Computed values

GGA-PBE predicts that AuCu3-type ScIn3 (Pm-3m) has a V/N of 23 A^3/atom. In the lab, it shows a volume of 22.18 Å³/atom (diffraction).
DFT-LDA predicts that TaSbO5 (Pm) has a softest optical mode frequency at q = 0 (negative if unstable) of 69.17 1/cm, an average high-frequency dielectric constant of 4.595 and a directionally averaged long-wavelength refractive index of 2.144.
GGA-PBEsol gives HfFe2CaO6 (R32, No. 155) (at 6 GPa) a ΔV/V0 of -7.209 %.
GGA-PBE gives sodium hexafluorotitanate (P-3m1, No. 164) a calculated direct gap Eg,dir of 4.859 eV.